DFT results

hexagonal WC [P-6m2]; SevenNet-l3i5 (machine-learned potential); atomic volume: 10.6 A^3/atom [measured: volume = 10.38 Å³/atom (300 K, diffraction)]
cubic AlP; DFT (PBE); atomic volume: 20.9 A^3/atom
triclinic Al4B4AsP5Sb2 [P1]; SevenNet-0 (machine-learned potential); atomic volume: 17.8 A^3/atom
rhombohedral W6Cr7 [R-3m]; DFT (PBE); atomic volume: 13.7 A^3/atom
monoclinic Pd2Au3Sb2Si3 [P2/m]; RPBE; atomic volume: 19.6 A^3/atom
orthorhombic TiSi [Cmmm]; DFT-LDA; atomic volume: 13.8 A^3/atom
α-WB; SevenNet-0 (machine-learned potential); atomic volume: 10.6 A^3/atom [measured: volume = 10.27 Å³/atom (diffraction)]
GaAlO3 [R3c]; SevenNet-0+D3(BJ) (machine-learned potential); atomic volume: 9.2 A^3/atom
monoclinic ordered Ge0.1Si0.9 [Cm]; GFN1-xTB (tight binding); atomic volume: 22.2 A^3/atom
MgZn4S4Se [R3m]; r2SCAN meta-GGA; atomic volume: 20.8 A^3/atom
cubic B4P3N [P-43m]; DFT (PBEsol); atomic volume: 10.0 A^3/atom
alpha-LiBi; CHGNet 0.3.0 (machine-learned potential); atomic volume: 24.7 A^3/atom
KPbBr3 [Amm2]; PET-MAD-S 1.6 (machine-learned potential); atomic volume: 38.7 A^3/atom
Cu5Au4Zn3 [P321]; DFT (PBE); atomic volume: 14.7 A^3/atom
tetragonal Sr2AgO4 [I4/mmm]; SevenNet-l3i5 (machine-learned potential); atomic volume: 15.2 A^3/atom
monoclinic AgGaSeTe [C2]; DFT (PBEsol); atomic volume: 27.0 A^3/atom
rhombohedral LuGaAl2O6 [R3]; MACE-MPA-0 (machine-learned potential); atomic volume: 10.1 A^3/atom
grossite CaAl4O7; DFT (PBE); atomic volume: 12.8 A^3/atom [measured: volume = 12.40 Å³/atom (diffraction)]
zincblende MgS; DFT (PBEsol); atomic volume: 22.6 A^3/atom [measured: MgS (Fm-3m): volume = 17.61 Å³/atom (diffraction)]
monoclinic ordered Sn0.25Ge0.625Si0.125 [Pm]; AM05; atomic volume: 25.9 A^3/atom
cubic BaZrO3; MACE-MPA-0 (machine-learned potential); atomic volume: 15.4 A^3/atom [measured: volume = 14.73 Å³/atom (diffraction)]
tetragonal ordered CsCl0.5Br0.5 [P4/mmm]; DFT (PBE); atomic volume: 47.4 A^3/atom
orthorhombic Mg5SSe3Te [Imm2]; SevenNet-l3i5+D3(BJ) (machine-learned potential); atomic volume: 26.3 A^3/atom
hexagonal Ca3Au3PSb2 [P-6]; DFT (PBEsol); atomic volume: 21.9 A^3/atom
orthorhombic YScGaN3 [Imm2]; DFT (PBEsol); atomic volume: 11.8 A^3/atom
monoclinic Sn2Ge4Te3Se3 [Cm]; DFT (PBEsol); atomic volume: 25.9 A^3/atom
Ge2Sc2Te5 [P-3m1]; DFT-LDA; atomic volume: 27.1 A^3/atom
triclinic LiAg4Cl5 [P-1]; MACE-MPA-0 (machine-learned potential); atomic volume: 21.4 A^3/atom
rhombohedral SrTaO3 [R-3m]; MACE-MPA-0 (machine-learned potential); atomic volume: 13.4 A^3/atom
Ga2AlAs3 [Imm2]; PET-OMAD-S+D3(BJ) (machine-learned potential); atomic volume: 22.1 A^3/atom
CuAu-I ordered In0.5Ga0.5As; DFT (PBEsol); atomic volume: 25.4 A^3/atom
Ag3Pd [Pm-3m]; DFT-LDA; atomic volume: 15.5 A^3/atom